First-principles data

Compound	Symmetry	System	Functional	Calculated direct band gap [eV]	experimental value
MgPbZn₂Te₄	No. 38	-	LAK	1.695	-
Y₄S₃O₄	No. 38	-	SCAN	2.554	-
C₁₈H₈Se₄	No. 14	lattice parameters set to C₁₈H₈S₄ values	revTPSS	1.790	-
C₅₂H₃₂N₆	No. 2	under 1.5 GPa pressure	HSE06+D3	2.302	-
C₁₆H₁₀HgN₄O₂	No. 2	under 4 GPa pressure	M06-SX	2.548	-
Sn2ZrPbO6	P4mm	at 5 GPa	HSE06 hybrid DFT	3.303	-
magnesium cyanamide	No. 166	-3% strain along the [0001] axis, no transverse cell relaxation	TM	4.588	-
ScAl4N5	Immm	-3.6% biaxial strain in the (001) plane	LAK	2.148	Sc0.20Al0.80N (wurtzite, P63mc): band gap = 5.4 eV (film, optical absorption)